DFT results

Calculations on rhombohedral La4Zr3TiO14 (space group R-3m) with a learned potential, harmonic, on a structure that the potential relaxed and DFT didn't yield a lowest zone-center optical phonon frequency (MLIP, imaginary shown as negative) of -19 1/cm, a highest Γ-point phonon frequency without LO-TO splitting (machine-learning potential) of 748 1/cm, a minimum phonon frequency over cell-doubling q-points with a machine-learned interatomic potential (negative values denote imaginary frequencies) of -13 1/cm, a frequency of the most unstable phonon mode with a machine-learned interatomic potential (negative, or 0 if all modes are stable) of -19 1/cm and a highest phonon frequency from a machine-learned interatomic potential of 763 1/cm.
With a learned potential, harmonic, on a structure that the potential relaxed and DFT didn't, we obtain for Sr2ZrNbO6 (space group C2/m) a lowest zone-center optical phonon frequency (MLIP, imaginary shown as negative) of 67 1/cm, a highest Γ-point phonon frequency without LO-TO splitting (machine-learning potential) of 747 1/cm, a minimum phonon frequency over cell-doubling q-points with a machine-learned interatomic potential (negative values denote imaginary frequencies) of -62 1/cm, a frequency of the most unstable phonon mode with a machine-learned interatomic potential (negative, or 0 if all modes are stable) of -62 1/cm and a highest phonon frequency from a machine-learned interatomic potential of 747 1/cm.
With a learned potential, harmonic, on a structure that the potential relaxed and DFT didn't, we obtain for HfW2O8 (space group P-3m1) a lowest zone-center optical phonon frequency (MLIP, imaginary shown as negative) of 34 1/cm, a highest Γ-point phonon frequency without LO-TO splitting (machine-learning potential) of 1061 1/cm, a minimum phonon frequency over cell-doubling q-points with a machine-learned interatomic potential (negative values denote imaginary frequencies) of -17 1/cm, a frequency of the most unstable phonon mode with a machine-learned interatomic potential (negative, or 0 if all modes are stable) of -17 1/cm and a highest phonon frequency from a machine-learned interatomic potential of 1063 1/cm.
With a learned potential, harmonic, on a structure that the potential relaxed and DFT didn't, we obtain for trigonal HgB2S2 (space group P-3m1) (element: Hg) a lowest zone-center optical phonon frequency (MLIP, imaginary shown as negative) of 11 1/cm, a highest Γ-point phonon frequency without LO-TO splitting (machine-learning potential) of 1047 1/cm, a minimum phonon frequency over cell-doubling q-points with a machine-learned interatomic potential (negative values denote imaginary frequencies) of 6 1/cm, a frequency of the most unstable phonon mode with a machine-learned interatomic potential (negative, or 0 if all modes are stable) of 0 1/cm, a highest phonon frequency from a machine-learned interatomic potential of 1047 1/cm and a mean phonon frequency ⟨ω⟩ (MLIP) of 416 1/cm.
Calculations on tetragonal AgCdBeInTe4 (space group I-4) with a learned potential, harmonic, on a structure that the potential relaxed and DFT didn't yield a lowest zone-center optical phonon frequency (MLIP, imaginary shown as negative) of 39 1/cm, a highest Γ-point phonon frequency without LO-TO splitting (machine-learning potential) of 439 1/cm, a minimum phonon frequency over cell-doubling q-points with a machine-learned interatomic potential (negative values denote imaginary frequencies) of 32 1/cm, a frequency of the most unstable phonon mode with a machine-learned interatomic potential (negative, or 0 if all modes are stable) of 0 1/cm, a highest phonon frequency from a machine-learned interatomic potential of 448 1/cm and a mean phonon frequency ⟨ω⟩ (MLIP) of 148 1/cm.
With a learned potential, harmonic, on a structure that the potential relaxed and DFT didn't, we obtain for AlB2-type ScB2 (space group P6/mmm) a lowest zone-center optical phonon frequency (MLIP, imaginary shown as negative) of 425 1/cm, a highest Γ-point phonon frequency without LO-TO splitting (machine-learning potential) of 808 1/cm, a minimum phonon frequency over cell-doubling q-points with a machine-learned interatomic potential (negative values denote imaginary frequencies) of 261 1/cm, a frequency of the most unstable phonon mode with a machine-learned interatomic potential (negative, or 0 if all modes are stable) of 0 1/cm, a highest phonon frequency from a machine-learned interatomic potential of 813 1/cm and a mean phonon frequency ⟨ω⟩ (MLIP) of 496 1/cm.
With a learned potential, harmonic, on a structure that the potential relaxed and DFT didn't, we obtain for CrNbO4 (space group I-4m2) a lowest zone-center optical phonon frequency (MLIP, imaginary shown as negative) of 83 1/cm, a highest Γ-point phonon frequency without LO-TO splitting (machine-learning potential) of 651 1/cm, a minimum phonon frequency over cell-doubling q-points with a machine-learned interatomic potential (negative values denote imaginary frequencies) of 30 1/cm, a frequency of the most unstable phonon mode with a machine-learned interatomic potential (negative, or 0 if all modes are stable) of 0 1/cm, a highest phonon frequency from a machine-learned interatomic potential of 905 1/cm and a mean phonon frequency ⟨ω⟩ (MLIP) of 398 1/cm.
With a learned potential, harmonic, on a structure that the potential relaxed and DFT didn't, we obtain for Pr3HfAs2F7 (space group P-3) a lowest zone-center optical phonon frequency (MLIP, imaginary shown as negative) of 27 1/cm, a highest Γ-point phonon frequency without LO-TO splitting (machine-learning potential) of 472 1/cm, a minimum phonon frequency over cell-doubling q-points with a machine-learned interatomic potential (negative values denote imaginary frequencies) of 14 1/cm, a frequency of the most unstable phonon mode with a machine-learned interatomic potential (negative, or 0 if all modes are stable) of 0 1/cm, a highest phonon frequency from a machine-learned interatomic potential of 477 1/cm and a mean phonon frequency ⟨ω⟩ (MLIP) of 221 1/cm.
Calculations on HgGa2Se2 (space group P-6m2) (element: Hg) with a learned potential, harmonic, on a structure that the potential relaxed and DFT didn't yield a lowest zone-center optical phonon frequency (MLIP, imaginary shown as negative) of 18 1/cm, a highest Γ-point phonon frequency without LO-TO splitting (machine-learning potential) of 313 1/cm, a minimum phonon frequency over cell-doubling q-points with a machine-learned interatomic potential (negative values denote imaginary frequencies) of -25 1/cm, a frequency of the most unstable phonon mode with a machine-learned interatomic potential (negative, or 0 if all modes are stable) of -25 1/cm and a highest phonon frequency from a machine-learned interatomic potential of 313 1/cm.
Calculations on Na4SrFe3P4O16 (space group P21/c) with a learned potential, harmonic, on a structure that the potential relaxed and DFT didn't yield a lowest zone-center optical phonon frequency (MLIP, imaginary shown as negative) of 31 1/cm, a highest Γ-point phonon frequency without LO-TO splitting (machine-learning potential) of 1182 1/cm, a minimum phonon frequency over cell-doubling q-points with a machine-learned interatomic potential (negative values denote imaginary frequencies) of 17 1/cm, a frequency of the most unstable phonon mode with a machine-learned interatomic potential (negative, or 0 if all modes are stable) of 0 1/cm, a highest phonon frequency from a machine-learned interatomic potential of 1187 1/cm and a mean phonon frequency ⟨ω⟩ (MLIP) of 429 1/cm.
Calculations on hexagonal IrB (space group P-6m2) with a learned potential, harmonic, on a structure that the potential relaxed and DFT didn't yield a lowest zone-center optical phonon frequency (MLIP, imaginary shown as negative) of 427 1/cm, a highest Γ-point phonon frequency without LO-TO splitting (machine-learning potential) of 556 1/cm, a minimum phonon frequency over cell-doubling q-points with a machine-learned interatomic potential (negative values denote imaginary frequencies) of 82 1/cm, a frequency of the most unstable phonon mode with a machine-learned interatomic potential (negative, or 0 if all modes are stable) of 0 1/cm, a highest phonon frequency from a machine-learned interatomic potential of 673 1/cm and a mean phonon frequency ⟨ω⟩ (MLIP) of 331 1/cm.
With a learned potential, harmonic, on a structure that the potential relaxed and DFT didn't, we obtain for hexagonal TmZr2Te3 (space group P-62m) (element: Te) a lowest zone-center optical phonon frequency (MLIP, imaginary shown as negative) of 77 1/cm, a highest Γ-point phonon frequency without LO-TO splitting (machine-learning potential) of 204 1/cm, a minimum phonon frequency over cell-doubling q-points with a machine-learned interatomic potential (negative values denote imaginary frequencies) of 55 1/cm, a frequency of the most unstable phonon mode with a machine-learned interatomic potential (negative, or 0 if all modes are stable) of 0 1/cm, a highest phonon frequency from a machine-learned interatomic potential of 206 1/cm and a mean phonon frequency ⟨ω⟩ (MLIP) of 137 1/cm.
With a learned potential, harmonic, on a structure that the potential relaxed and DFT didn't, we obtain for SrV2O4 (space group P21/c) (element: Sr) a lowest zone-center optical phonon frequency (MLIP, imaginary shown as negative) of 98 1/cm, a highest Γ-point phonon frequency without LO-TO splitting (machine-learning potential) of 652 1/cm, a minimum phonon frequency over cell-doubling q-points with a machine-learned interatomic potential (negative values denote imaginary frequencies) of 64 1/cm, a frequency of the most unstable phonon mode with a machine-learned interatomic potential (negative, or 0 if all modes are stable) of 0 1/cm, a highest phonon frequency from a machine-learned interatomic potential of 652 1/cm and a mean phonon frequency ⟨ω⟩ (MLIP) of 357 1/cm.
Calculations on monoclinic CaMgAl4C4 (space group P2/m) (element: Mg) with a learned potential, harmonic, on a structure that the potential relaxed and DFT didn't yield a lowest zone-center optical phonon frequency (MLIP, imaginary shown as negative) of 179 1/cm, a highest Γ-point phonon frequency without LO-TO splitting (machine-learning potential) of 711 1/cm, a minimum phonon frequency over cell-doubling q-points with a machine-learned interatomic potential (negative values denote imaginary frequencies) of 124 1/cm, a frequency of the most unstable phonon mode with a machine-learned interatomic potential (negative, or 0 if all modes are stable) of 0 1/cm, a highest phonon frequency from a machine-learned interatomic potential of 794 1/cm and a mean phonon frequency ⟨ω⟩ (MLIP) of 422 1/cm.
Calculations on rhombohedral Na3AlF6 (space group R3) with a learned potential, harmonic, on a structure that the potential relaxed and DFT didn't yield a lowest zone-center optical phonon frequency (MLIP, imaginary shown as negative) of 107 1/cm, a highest Γ-point phonon frequency without LO-TO splitting (machine-learning potential) of 591 1/cm, a minimum phonon frequency over cell-doubling q-points with a machine-learned interatomic potential (negative values denote imaginary frequencies) of 70 1/cm, a frequency of the most unstable phonon mode with a machine-learned interatomic potential (negative, or 0 if all modes are stable) of 0 1/cm, a highest phonon frequency from a machine-learned interatomic potential of 682 1/cm and a mean phonon frequency ⟨ω⟩ (MLIP) of 294 1/cm. Experiment gives Na3AlF6 (P21/c) a highest zone-centre phonon of 608 cm⁻¹ (powder, 295 K, ATR infrared).
Calculations on orthorhombic V2Mo2Fe2Si5 (space group Ibam) with a learned potential, harmonic, on a structure that the potential relaxed and DFT didn't yield a lowest zone-center optical phonon frequency (MLIP, imaginary shown as negative) of 115 1/cm, a highest Γ-point phonon frequency without LO-TO splitting (machine-learning potential) of 525 1/cm, a minimum phonon frequency over cell-doubling q-points with a machine-learned interatomic potential (negative values denote imaginary frequencies) of 74 1/cm, a frequency of the most unstable phonon mode with a machine-learned interatomic potential (negative, or 0 if all modes are stable) of 0 1/cm, a highest phonon frequency from a machine-learned interatomic potential of 525 1/cm and a mean phonon frequency ⟨ω⟩ (MLIP) of 269 1/cm.